Calculated properties

formula & space group & theory & result & experiment \\
\hline
Tb3Fe5O12 & Ia-3d & r2SCAN & atomic volume 11.8 Å3/atom & volume 12.02 Å³/atom (diffraction) \\
InPS$_4$ & I-4, tetragonal & PBEsol & unit-cell edge length a 5.657 Å; lattice constant c 8.957 Å & a = 5.6, c = 9.02 Å (structure determination) \\
Rh2Si & Pnma & rVV10 & ΔH$_f$ -0.62 eV per atom & - \\
Na$_2$O$_{11}$Ta$_4$ & R-3c, rhombohedral & PBEsol & atomic volume 12.0 Å3/atom & volume 11.99 Å³/atom (diffraction) \\